Simulation summary

r2SCAN+rVV10 predicts that Ti2Ru4PtAl3 (R3m) (-3% uniaxial strain along [0001]) has a density of states within about 0.2 eV of the Fermi energy of 0.311 states/eV per atom, an energy difference ΔE with respect to the unstrained lattice of 12.86 meV/atom and a uniaxial normal stress (compression negative) of -10.20 GPa.
r2SCAN predicts that YNbO4 (P-4m2) has a lowest Γ-point phonon frequency excluding acoustic modes (imaginary reported as negative) of -204.0 1/cm.
rigid-ion Morse (force field) gives CaSrSn2O6 (calcium strontium tin oxide) (P4/mmm) a cell volume per atom of 13 Å3/atom.
TPSS gives N8 Si3 Zr3 (R3) an orientationally averaged effective hole mass (harmonic average) of 1.971 m0.
PBEsol gives O4 Si1 Sn1 (Cmmm) (+2.4% biaxial strain in the (001) plane) a cell volume per atom of 10 Å3/atom.
PET-MAD-S 1.6+D3(BJ) (machine-learned potential) gives N4 Si2 Sn1 (Imma) a bulk modulus B0 of 263 GPa.
PBE+D3(BJ) predicts that the Pd-Pb-Bi compound PdPbBi (I4mm) (+1.5% biaxial strain in the (001) plane) has a relative change in the (001) interplanar spacing of -1.458 %.
SCAN gives gamma-TiCu (at 8 GPa) a cell volume per atom of 13 Å3/atom. As measured, TiCu (P4/nmm) at ambient pressure has a volume of 14.22 Å³/atom (diffraction).
PET-OMAD-S+D3(BJ) (machine-learned potential) predicts that TiO2 (titanium dioxide) (P42/nmc) (remark: doubtful: the cell is unstable against strain in DFT) has an elastic modulus C11 of 333.7 GPa, an elastic modulus C12 of 322.7 GPa, an elastic modulus C13 of 76.16 GPa, an elastic modulus C33 of 234.9 GPa and an elastic modulus C44 of -143.8 GPa.
PET-OMat-S+D3(BJ) (machine-learned potential) gives S5 Se3 Sn4 (P3m1) a lowest Γ-point phonon frequency excluding acoustic modes (imaginary reported as negative) of 17.81 1/cm.
r2SCAN predicts that diamond-cubic germanium has an isotropic shear modulus μ (Hill approximation) of 55.17 GPa, a Hill-averaged Young's modulus of 132.6 GPa, an elastic modulus C11 of 128.8 GPa, an elastic modulus C12 of 46.85 GPa and an elastic modulus C44 of 67.35 GPa. As measured, it has a shear modulus of 54.6 GPa, a Young's modulus of 130 GPa, a C11 of 128.5 GPa (300 K), a C12 of 48.23 GPa (single crystal, 298 K) and a C44 of 66.7 GPa (diamond, 298 K).
revPBE predicts that Cu1 Ga1 Se1 Te1 (I212121) (+3% biaxial strain in the (001) plane, other dimensions held) has an energy difference ΔE with respect to the unstrained lattice of 14.42 meV/atom and a mean in-plane stress σ∥ (positive = tensile) of 2.763 GPa.
Stillinger-Weber (force field) predicts that Cd3Hg2S4Se (R3m) has a cell volume per atom of 26 Å3/atom.
rev-vdW-DF2 predicts that half-Heusler ScPtSb has an orientationally averaged effective hole mass (harmonic average) of 0.206 m0, an isotropic shear modulus μ (Hill approximation) of 54.10 GPa, a Hill-averaged Young's modulus of 140.8 GPa, an elastic modulus C11 of 177.2 GPa and an elastic modulus C12 of 88.73 GPa.
SCAN gives the Pd-Ni compound PdNi2 (I4/mmm) (spins ferromagnetic) a magnetization M of 0.6 Bohr magnetons per atom.
PBE+D3(BJ) gives In4 S1 Se3 (P3m1) an electron effective mass of 0.09 m0.
PBEsol predicts that Mo4InSe8 (molybdenum indium selenide) (F-43m) (+3% uniaxial strain along [110], other dimensions held) (remark: doubtful: the cells may differ in a second way, such as a distortion that only some of them made, so their differences needn't come from the stated change) has a maximum local spin moment of 0.199 μB, an energy difference ΔE with respect to the unstrained lattice of 3.418 meV/atom and a uniaxial normal stress (compression negative) of 3.219 GPa.
GFN1-xTB (tight binding) gives InGa2ScN4 (indium gallium scandium nitride) (P-42m) a cell volume per atom of 12 Å3/atom.
r2SCAN+rVV10 predicts that Hf2 S3 Se3 Ta1 (P3m1) (-2.4% biaxial strain in the (0001) plane) has a density of states within about 0.2 eV of the Fermi energy of 0.253 states/eV per atom.
PET-OMAD-S (machine-learned potential) gives the Ti-Ta compound TiTa (Cmmm) (-2.4% uniaxial strain along [100], other dimensions held) an energy difference ΔE with respect to the unstrained lattice of 4.686 meV/atom and a uniaxial normal stress (compression negative) of -3.764 GPa.
PBE predicts that YSc2In2N5 (yttrium scandium indium nitride) (R-3m) (-1% biaxial strain in the (0001) plane) has a relative change in the (0001) interplanar spacing of 0.530 %.
PBEsol gives LuYGa2O6 (lutetium yttrium gallium oxide) (P4/mmm) an orientationally averaged effective hole mass (harmonic average) of 0.766 m0.
LAK gives Na2CaNI (P4/mmm) an E_form of -0.8 eV per atom.
LDA predicts that In2Ag3Ge2 (indium silver germanide) (C2/m) (remark: doubtful: it relaxed to a cell whose proportions differ from the given one's by over 8%) has a lowest Γ-point phonon frequency excluding acoustic modes (imaginary reported as negative) of 32.80 1/cm.